Calculated properties

rock salt VC by PET-MAD-S 1.6 (machine-learned potential) (remark: without LO-TO splitting) → highest-frequency Γ mode without LO–TO splitting 509 cm^-1
monoclinic LaGdCu2O4 (lanthanum gadolinium copper oxide) (C2/m, monoclinic) by SevenNet-0 (machine-learned potential) (remark: without LO-TO splitting) → highest-frequency Γ mode without LO–TO splitting 683 cm^-1
hexagonal MoSeTe (P-6m2, hexagonal), (0001) in-plane biaxial strain of -4.5%, no out-of-plane cell relaxation by rVV10 (remark: without LO-TO splitting) → highest-frequency Γ mode without LO–TO splitting 333 cm^-1
rhombohedral ordered Cd0.5Zn0.5O (R3m, rhombohedral), uniaxially strained by +2% along [0001] by PET-OMat-S (machine-learned potential) (remark: without LO-TO splitting) → highest-frequency Γ mode without LO–TO splitting 509 cm^-1
GaAl2As3 (Imm2) by GFN1-xTB (tight binding) (remark: without LO-TO splitting) → highest-frequency Γ mode without LO–TO splitting 332 cm^-1
CdI2-type NiO2, (0001) in-plane biaxial strain of +1.5%, no out-of-plane cell relaxation by r2SCAN+rVV10 (remark: without LO-TO splitting) → highest-frequency Γ mode without LO–TO splitting 665 cm^-1
trigonal ordered In0.5Al0.5N (P3m1, trigonal) by DFT-PBEsol (remark: without LO-TO splitting) → highest-frequency Γ mode without LO–TO splitting 707 cm^-1
Al3AsSb2 (P3m1) by DFT (LDA) (remark: without LO-TO splitting) → highest-frequency Γ mode without LO–TO splitting 362 cm^-1
PbSrHf2O6 (Amm2) by DFT-PBE (remark: without LO-TO splitting) → highest-frequency Γ mode without LO–TO splitting 738 cm^-1
monoclinic MoCrC2Se2 (P2/m, monoclinic) by SevenNet-0 (machine-learned potential) (remark: without LO-TO splitting) → highest-frequency Γ mode without LO–TO splitting 716 cm^-1
rutile HfO2, biaxial ε_∥ = -1.5%, (001) plane by PET-OMat-S (machine-learned potential) (remark: without LO-TO splitting) → highest-frequency Γ mode without LO–TO splitting 803 cm^-1 [experiment: unstrained HfO2 (monoclinic, P21/c): highest zone-centre phonon = 774 cm⁻¹ (highest Raman-active mode, Raman spectroscopy)]
monoclinic ordered Ta0.5Nb0.5Al2 (P2, monoclinic) by PET-MAD-S 1.6 (machine-learned potential) (remark: without LO-TO splitting) → highest-frequency Γ mode without LO–TO splitting 354 cm^-1
rock salt LiH, shear strain of +3.6% between the [110] and [001] directions by DFT-PBEsol (remark: without LO-TO splitting) → highest-frequency Γ mode without LO–TO splitting 630 cm^-1 [experiment: unstrained LiH (Fm-3m): highest zone-centre phonon = 592 cm⁻¹ (zone-centre TO phonon)]
tetragonal Ir-Ni-Cu compound IrNi2Cu2 (I4/mmm, tetragonal) by PET-OMat-S (machine-learned potential) (remark: without LO-TO splitting) → highest-frequency Γ mode without LO–TO splitting 269 cm^-1
cubic Ni-Cu-Al compound NiCu2Al (F-43m, cubic), under an applied pressure of 3 GPa by PET-MAD-S 1.6 (machine-learned potential) (remark: without LO-TO splitting) → highest-frequency Γ mode without LO–TO splitting 328 cm^-1
cubic perovskite GeTiO3 by DFT-PBE (remark: without LO-TO splitting) → highest-frequency Γ mode without LO–TO splitting 545 cm^-1
SiCl3 (C2/m), +2.25% shear strain between [010] and [100] by rev-vdW-DF2 (remark: without LO-TO splitting) → highest-frequency Γ mode without LO–TO splitting 597 cm^-1
hexagonal TaHfSe4 (tantalum hafnium selenide) (P-6m2, hexagonal) by PBE+D3(BJ) (remark: without LO-TO splitting) → highest-frequency Γ mode without LO–TO splitting 250 cm^-1
tetragonal CsO2 (I4/mmm) by DFT (LDA) (remark: without LO-TO splitting) → highest-frequency Γ mode without LO–TO splitting 1208 cm^-1 [experiment: highest zone-centre phonon = 1134 cm⁻¹ (powder, 295 K, Raman)]
cubic Al-Sn compound Al3Sn (Pm-3n, cubic), keeping the Zr3Sn lattice by DFT-PBEsol (remark: without LO-TO splitting) → highest-frequency Γ mode without LO–TO splitting 281 cm^-1
beta-quartz SiO2, (0001) in-plane biaxial strain of +1.5%, no out-of-plane cell relaxation by Tersoff (force field) (remark: without LO-TO splitting) → highest-frequency Γ mode without LO–TO splitting 1201 cm^-1 [experiment: unstrained SiO2 (P42/mnm): highest zone-centre phonon = 966.2 cm⁻¹ (Raman)]
WRe (Cmmm) by SevenNet-l3i5 (machine-learned potential) (remark: without LO-TO splitting) → highest-frequency Γ mode without LO–TO splitting 218 cm^-1
CaH2O2, two-dimensional (2D) nanosheet, under an in-plane biaxial strain of +3% by DFT-r2SCAN (remark: without LO-TO splitting) → highest-frequency Γ mode without LO–TO splitting 3860 cm^-1
ordered GaTe0.25S0.25Se0.5, two-dimensional (2D) nanosheet by DFT-PBEsol (remark: doubtful; without LO-TO splitting) → highest-frequency Γ mode without LO–TO splitting 312 cm^-1